DFT results

When C8H8O2Se2 in P-1 is calculated with HSE06+D3, the calculated min. direct gap is 1.896 eV.
When the magnesium tantalum oxide Mg₂Ta₂O₇ in C2/m is calculated with rev-vdW-DF2, the calculated min. direct gap is 4.018 eV.
When the magnesium cadmium zinc telluride MgCdZn₂Te₄ in P3m1 is calculated with PBEsol+D3(BJ), the calculated min. direct gap is 1.004 eV.
We ran r2SCAN+D3(BJ) on Fr₂AsOF₅ in I4mm (at 1.5 GPa) and found that its calculated min. direct gap is 4.096 eV.
We ran DD-r2SCANH on the lithium lutetium hydride LiLuH₄ in I4₁/a and found that its calculated min. direct gap is 4.730 eV and its median energy of optical excitations is 8.618 eV.
When the strontium gallium oxide Sr₂Ga₂O₅ in Immm is calculated with DFT-PBEsol, the calculated min. direct gap is 2.173 eV.
When the magnesium mercury zinc sulfide Mg₂HgZnS₄ in P3m1 is calculated with DFT-PBEsol, the calculated min. direct gap is 1.107 eV.
We ran DD-RSH-CAM on the sodium barium zinc antimonide NaBaZnSb in F-43m and found that its calculated min. direct gap is 1.050 eV.
When the yttrium scandium aluminum nitride YSc₂Al₂N₅ in C2/m (ε_biax = +1% in the (001) plane) is calculated with DFT-HSE06, the calculated min. direct gap is 2.244 eV.
We ran DFT-HSE06 on Ba2SrMgTe4 in P2/m and found that its calculated min. direct gap is 2.221 eV and its reciprocal of the direction-averaged inverse hole effective mass is 0.358 mₑ.
When C₄H₁₀N₂O₄ in P2₁2₁2₁ (ε_biax = -0.5% in the (001) plane) is calculated with HSE06+D3, the calculated min. direct gap is 6.719 eV and the reciprocal of the direction-averaged inverse hole effective mass is 4.747 mₑ. Experimentally, unstrained C4H10N2O4 (P212121) has an optical gap of 5.1 eV (single crystal, UV-vis absorbance and diffuse reflectance edge).
We ran DFT-HSE06 on ordered Al₀.₂₅Ga₀.₇₅N in Amm2 (same cell size and shape as AlIn₃N₄) and found that its calculated min. direct gap is 1.898 eV and its reciprocal of the direction-averaged inverse hole effective mass is 0.622 mₑ. In the lab, Al0.25Ga0.75N (alloy, P63mc) shows a band gap of 3.95 eV (film, 106 nm, 300 K, spectroscopic ellipsometry).
We ran DFT-HSE06 on Ag₂HgSiS₃Te in Cm (ε_biax = +1% in the (010) plane) and found that its calculated min. direct gap is 1.345 eV, its elastic strain energy is 1.174 meV/atom and its avg. in-plane stress (+ = tension) is 0.843 GPa.
When Sn₅Se₂I₆ in C2/m is calculated with r2SCAN+rVV10, the calculated min. direct gap is 1.532 eV.
We ran DD-PBE0 on C₇H₈O in P2₁ and found that its calculated min. direct gap is 6.949 eV.
When Cu₂HgSnSe₂S₂ in Fmm2 (ε_biax = +0.8% in the (001) plane) is calculated with DFT-HSE06, the calculated min. direct gap is 0.558 eV.
When C₄H₈N₂O₄ in C2/m is calculated with optPBE-vdW, the calculated min. direct gap is 2.876 eV.
When the thallium sulfide Tl₂S in P-3m1 is calculated with DFT-HSE06, the calculated min. direct gap is 0.862 eV. Experimentally, Tl2S (R-3) has a band gap of 1.2 eV.
We ran DFT-HSE06 on SiGe5O12 in Cm (at 6 GPa) and found that its calculated min. direct gap is 5.783 eV.
When Zn5HgSSe5 in R3 is calculated with M05-2X, the calculated min. direct gap is 4.478 eV.
When C₉H₆AuClN₃PS₃ in P-1 is calculated with rVV10, the calculated min. direct gap is 2.917 eV.
When Cd₂Zn₄S₅Te in P3 (biaxially strained by -4.5% in the (0001) plane, cell otherwise fixed) is calculated with evGW0@r2SCAN, the calculated min. direct gap is 3.118 eV.
When stannite Cu₂ZnSiS₄ in I-42m (ε_biax = +0.8% in the (110) plane) is calculated with DFT (LDA), the calculated min. direct gap is 1.111 eV. When unstrained Cu2ZnSiS4 (wurtz-stannite, Pmn21) is measured, the smallest direct gap is 3.32 eV (300 K).
When C₄Br₄S₃ in P-1 (biaxially strained by +1.5% in the (010) plane, cell otherwise fixed) is calculated with r2SCAN+D3(BJ), the calculated min. direct gap is 1.634 eV.
When Mg₆Zn₃HgS₂Te₈ in Cm (ε_biax = +2% in the (100) plane) is calculated with PBEsol+D3, the calculated min. direct gap is 1.116 eV.
When Ga₃AlTeSe₃ in P3m1 (at 4 GPa) is calculated with r2SCANh, the calculated min. direct gap is 1.645 eV.
We ran DFT-HSE06 on CaBiSe₂Br in C2/m and found that its calculated min. direct gap is 2.563 eV.
When Cs2SeS2 in Cmc21 (-2% uniaxial strain along [001]) is calculated with rSCAN, the calculated min. direct gap is 1.470 eV.
We ran TPSSh on the yttrium scandium oxide Y₃ScO₆ in R-3 (+3% [0001] uniaxial strain) and found that its calculated min. direct gap is 5.512 eV.
We ran DD-RSH-CAM on the sodium zinc tin selenide Na₂ZnSnSe₄ in I-42m and found that its calculated min. direct gap is 2.903 eV.
We ran B1WC on La4SiGeBr4 in P2/m (+3.6% shear strain between [100] and [010]) and found that its calculated min. direct gap is 0.879 eV.
We ran r2SCAN0 on chalcopyrite CuInTe₂ (-1.5% [001] uniaxial strain) and found that its calculated min. direct gap is 1.852 eV. Measurements on unstrained CuInTe2 (chalcopyrite, I-42d) find a band gap of 0.95 eV (298 K).